According to B3PW91, In₄Se₃S (P3̄m1) has a calculated widest gap in the density of states around EF of 1.538 eV and a calculated energy gap between occupied and unoccupied states of 1.538 eV.

According to HSE06 hybrid DFT, K4Ta3NbO12 (Im-3m) has a calculated widest gap in the density of states around EF of 3.333 eV and a calculated energy gap between occupied and unoccupied states of 3.333 eV.

According to HSE06 hybrid DFT, Ag2SiS3 (P21/c) has a calculated widest gap in the density of states around EF of 2.534 eV and a calculated energy gap between occupied and unoccupied states of 2.534 eV.

At the HSE06 hybrid DFT level, an In atom occupying a Mg lattice site in Mg₂MnO₃ (C2/m) (1-in-8 replacement) (remark: doubtful: the moment doesn't fit the electron count, so bands are partly filled on this k-mesh) shows a calculated widest gap in the density of states around EF of 2.404 eV, a calculated energy gap between occupied and unoccupied states of 0.000 eV, a net magnetic moment of the simulation cell (spin only) of 0.666 Bohr magnetons and a highest spin moment of any atom of 4.557 Bohr magnetons.

At the DSH level, theta-alumina shows a calculated widest gap in the density of states around EF of 8.591 eV and a calculated energy gap between occupied and unoccupied states of 8.591 eV. Experimentally, it has a band gap of 7.4 eV (θ).

At the HSE06 hybrid DFT level, ScAuOSe (P2₁) shows a calculated widest gap in the density of states around EF of 2.152 eV and a calculated energy gap between occupied and unoccupied states of 2.152 eV.

At the GGA-PBEsol level, Ga substituting for Sn in SnPSe3 (P21/c) (1 in 8) shows a calculated widest gap in the density of states around EF of 0.834 eV and a calculated energy gap between occupied and unoccupied states of 0.000 eV. As measured, undoped SnPSe3 (P21/c) has a band gap of 1.73 eV (single crystal).

According to GGA-PBEsol, a Lu atom occupying an Ag lattice site in AgGaTe₂ (silver gallium telluride) (I4̄2d) (1-in-8 replacement) has a calculated widest gap in the density of states around EF of 0.313 eV and a calculated energy gap between occupied and unoccupied states of 0.000 eV. In experiments on undoped AgGaTe2 (I-42d), the band gap is 1.36 eV.

According to HISS, a neutral S vacancy (site 4 of 6) in Zn₇S₆Se (R3m) (42 atoms per supercell) has a calculated widest gap in the density of states around EF of 2.949 eV and a calculated energy gap between occupied and unoccupied states of 2.949 eV.

According to HSE06 hybrid DFT, a Mn atom occupying a Cu lattice site (site 1 of 2) in Cu₃V₂O₈ (copper(II) orthovanadate) (P2₁/c) (1-in-6 replacement) (remark: not the ground state; doubtful) has a calculated widest gap in the density of states around EF of 2.198 eV. In experiments on undoped Cu3V2O8 (phase not stated), the band gap is 2.28 eV (hydrothermal sample, PVP-assisted).

According to HSE06 hybrid DFT, Pb substituting for Sn in Ba2ZrSnO6 (Fm-3m) (1 in 4) has a calculated widest gap in the density of states around EF of 4.258 eV and a calculated energy gap between occupied and unoccupied states of 4.258 eV. Experiment gives undoped BaZr0.5Sn0.5O3 (alloy, Pm-3m) a band gap of 4.2 eV (UV-vis diffuse reflectance at room temperature).

At the HSE06 hybrid DFT level, a neutral Ti vacancy in Fr4TiSe4 (I-42m) (36-atom cell) (remark: doubtful: the run may have ended in a false, metastable or unconverged electronic or spin state) shows a calculated widest gap in the density of states around EF of 1.383 eV and a calculated energy gap between occupied and unoccupied states of 0.000 eV.

According to r2SCAN+rVV10+SOC, a P atom occupying a Te lattice site in CaGeTe₂ (R3̄m) (1-in-14 replacement) has a calculated widest gap in the density of states around EF of 1.577 eV and a calculated energy gap between occupied and unoccupied states of 0.000 eV.

According to HSE06 hybrid DFT, a Pt atom occupying a Pd lattice site in PdGeS₃ (C2/m) (Pt doping level: 16.7%) has a calculated widest gap in the density of states around EF of 2.238 eV and a calculated energy gap between occupied and unoccupied states of 2.238 eV.

At the HSE06 hybrid DFT level, a Re atom occupying a Ge lattice site in Ag₂GeS₃ (Cm) (1-in-6 replacement) shows a calculated widest gap in the density of states around EF of 0.979 eV, a calculated energy gap between occupied and unoccupied states of 0.979 eV, a net magnetic moment of the simulation cell (spin only) of 1 Bohr magnetons and a highest spin moment of any atom of 0.535 Bohr magnetons. As measured, undoped Ag2GeS3 (Cmc21) has a band gap of 1.98 eV (optical absorption edge).

At the DD-RSH-CAM level, CaC2-type barium peroxide shows a calculated widest gap in the density of states around EF of 5.718 eV and a calculated energy gap between occupied and unoccupied states of 5.718 eV.

According to N12-SX, PbGaBO₄ (Pnma) has a calculated widest gap in the density of states around EF of 4.461 eV and a calculated energy gap between occupied and unoccupied states of 4.461 eV.

At the HSE06 hybrid DFT level, a Se atom occupying an I lattice site (site 2 of 2) in K₂ScTlI₆ (R3) (1-in-24 replacement) shows a calculated widest gap in the density of states around EF of 1.631 eV, a calculated energy gap between occupied and unoccupied states of 1.546 eV, a net magnetic moment of the simulation cell (spin only) of 1 Bohr magnetons and a highest spin moment of any atom of 0.500 Bohr magnetons.

At the HSE06 hybrid DFT level, a neutral P-on-B antisite defect (next to 3 N and 1 P) in B₃N₂P (C222) (24 atoms per supercell) shows a calculated widest gap in the density of states around EF of 2.321 eV and a calculated energy gap between occupied and unoccupied states of 2.321 eV.

At the HSE06 hybrid DFT level, neutral interstitial Xe in LiRuF₆ (P312) (24 atoms per supercell) (remark: doubtful) shows a calculated widest gap in the density of states around EF of 1.783 eV.

According to MS2, In2Al8As5Sb5 (P1) has a calculated widest gap in the density of states around EF of 0.728 eV and a calculated energy gap between occupied and unoccupied states of 0.728 eV.

According to B1WC, a neutral Bi vacancy (site 1 of 2) in CaBi₂ZrO₆ (R3) (30 atoms per supercell) has a calculated widest gap in the density of states around EF of 1.724 eV, a calculated energy gap between occupied and unoccupied states of 1.248 eV, a net magnetic moment of the simulation cell (spin only) of 1 Bohr magnetons and a highest spin moment of any atom of 0.297 Bohr magnetons.

At the PBE0 level, a Se atom occupying a Mg lattice site (3-fold site) in low-pressure magnesium boron nitride (1-in-24 replacement) shows a calculated widest gap in the density of states around EF of 1.966 eV and a calculated energy gap between occupied and unoccupied states of 1.966 eV.

At the HSE06 hybrid DFT level, a neutral O vacancy (next to 2 Ge and 1 Si) in HfGe2SiO8 (C2/m) (24-atom cell) shows a calculated widest gap in the density of states around EF of 3.286 eV and a calculated energy gap between occupied and unoccupied states of 3.286 eV.

According to HSE06 hybrid DFT, Bi substituting for Mg (4-fold site) in Mg2SiO4 (Cmc21) (1 in 20) has a calculated widest gap in the density of states around EF of 2.915 eV, a calculated energy gap between occupied and unoccupied states of 1.937 eV, a net magnetic moment of the simulation cell (spin only) of 1 Bohr magnetons and a highest spin moment of any atom of 0.103 Bohr magnetons. In experiments on undoped Mg2SiO4 (forsterite, Pnma), the optical gap is 7.5 eV (single crystal, onset of absorption, possibly excitonic, band gap may be higher, optical transmission).

At the r2SCAN meta-GGA level, Sb substituting for C in 3R beta-CuCNS (R3m) (1 in 8) shows a calculated widest gap in the density of states around EF of 0.885 eV and a calculated energy gap between occupied and unoccupied states of 0.163 eV. In experiments on CuCNS (β, R3m), the optical gap is 3.6 eV (p-type, absorption edge at 345 nm, diffuse reflectance).

At the HSE06 hybrid DFT level, a neutral S vacancy (site 6 of 6) in Zn₇S₆Te (R3m) (42 atoms per supercell) shows a calculated widest gap in the density of states around EF of 0.784 eV and a calculated energy gap between occupied and unoccupied states of 0.784 eV.

At the DSH level, a neutral Ti vacancy (site 2 of 2) in ZrTi₃O₈ (P4̄m2) (48 atoms per supercell) shows a calculated widest gap in the density of states around EF of 2.839 eV, a calculated energy gap between occupied and unoccupied states of 1.306 eV, a net magnetic moment of the simulation cell (spin only) of 4 Bohr magnetons and a highest spin moment of any atom of 1.290 Bohr magnetons.

At the HSE06 hybrid DFT level, MgGeNb₂O₈ (Cm) shows a calculated widest gap in the density of states around EF of 4.877 eV and a calculated energy gap between occupied and unoccupied states of 4.877 eV.

At the rSCAN level, a Sb atom occupying a Sn lattice site (6-fold site) in CaSn₂O₄ (Imma) (1-in-8 replacement) shows a calculated widest gap in the density of states around EF of 1.288 eV and a calculated energy gap between occupied and unoccupied states of 0.000 eV.

At the HSE06 hybrid DFT level, a neutral In self-interstitial in Li₂AgInCl₆ (R3) (30 atoms per supercell) shows a calculated widest gap in the density of states around EF of 1.127 eV and a calculated energy gap between occupied and unoccupied states of 0.000 eV.

At the HSE06 hybrid DFT level, Cs substituting for Ba (12-fold site) in Ba3SrTa2O9 (P-3m1) (11.1% Cs) (remark: doubtful: the k-mesh, or the interpolation on it, may be too coarse) shows a calculated widest gap in the density of states around EF of 4.419 eV and a calculated energy gap between occupied and unoccupied states of 0.032 eV.